| Compound | Space group | Functional | Volume per atom [Å³/atom] | measured |
|---|---|---|---|---|
| Ti5C3Si2 | C2/m | DFT (PBEsol) | 12.1 | - |
| V<sub>2</sub>W<sub>5</sub> | C2/m | DFT (r2SCAN) | 15.1 | - |
| CuSn<sub>2</sub>As<sub>3</sub> | Cc | DFT (r2SCAN) | 25.6 | - |
| LiB<sub>6</sub>C | Amm2 | DFT (PBEsol) | 7.4 | - |
| In<sub>3</sub>AlGaPAs<sub>4</sub> | C2 | DFT (r2SCAN) | 25.5 | - |
| forsterite (magnesium orthosilicate) | Pnma | rigid-ion Morse (force field) | 10.6 | volume 10.34 Å³/atom (296 K, diffraction) |
| La<sub>2</sub>FeRhSi<sub>4</sub> | Pm | MACE-MPA-0 (machine-learned potential) | 18.6 | - |
| YNi<sub>4</sub>Cd | F-43m | DFT (PBEsol) | 13.9 | - |
| BaAgCrTe<sub>3</sub> | P2<sub>1</sub>/m | DFT (PBEsol) | 27.5 | - |
| Cd2ZnNAs | P21/m | PET-MAD-S 1.6 (machine-learned potential) | 17.7 | - |
| SrCd6Zn2Ag2 | Amm2 | MS-B86bl | 21.9 | - |
| wurtzite beryllia | P6<sub>3</sub>mc | DFT (PBEsol) | 6.9 | volume 6.90 Å³/atom (diffraction) |
| PtGeS | Pca21 | DFT (PBEsol) | 16.8 | - |
| B20 RuGe | P2<sub>1</sub>3 | DFT (PBEsol) | 14.1 | - |
| Ga<sub>5</sub>As<sub>3</sub>Se<sub>3</sub> | Pmm2 | HISS | 23.7 | - |
| Ir<sub>2</sub>MgAl | P4/mmm | DFT (LDA) | 13.5 | - |
| europium oxyfluoride | R-3m | DFT (PBEsol) | 13.8 | - |
| ZrRhGa | P-62m | DFT (PBEsol) | 16.5 | - |
| potassium fluoride | P6<sub>3</sub>/mmc | DFT (r2SCAN) | 18.7 | KF (Fm-3m): volume 19.11 Å³/atom (diffraction) |
| Mg<sub>3</sub>Rh<sub>2</sub>NiIn<sub>3</sub> | P-62m | SevenNet-l3i5 (machine-learned potential) | 18.1 | - |
| NaNi<sub>2</sub>In<sub>2</sub> | P-1 | DFT (r2SCAN) | 19.8 | - |
| Rb7KH2Cl2Br4 | Cm | DFT (r2SCAN) | 36.5 | - |
| La<sub>3</sub>As<sub>2</sub>S | Immm | DFT (PBEsol) | 27.2 | - |
| TiNi2Si3 | I4/mmm | DFT (PBEsol) | 13.2 | - |
| ordered Ta<sub>0.5</sub>Nb<sub>0.5</sub>Zn | P4mm | hybrid DFT (HSE06) | 17.0 | - |
| CoGe2 | C2/m | r2SCAN+rVV10 | 14.1 | - |
| CoPd<sub>4</sub>Al<sub>5</sub> | P4/mmm | DFT (PBEsol) | 13.5 | - |
| Sc16SeS | P-62m | DFT (PBEsol) | 22.1 | - |
| Mg<sub>3</sub>LaY<sub>2</sub>Zn<sub>6</sub>In<sub>3</sub> | C2 | MACE-MPA-0 (machine-learned potential) | 21.9 | - |
| ordered GeTe<sub>0.5</sub>S<sub>1.5</sub> | C2 | MACE-MPA-0 (machine-learned potential) | 28.0 | - |
| LiSrP | Pnma | WC | 21.2 | - |
| KReClF<sub>5</sub> | I4mm | SevenNet-0 (machine-learned potential) | 25.6 | - |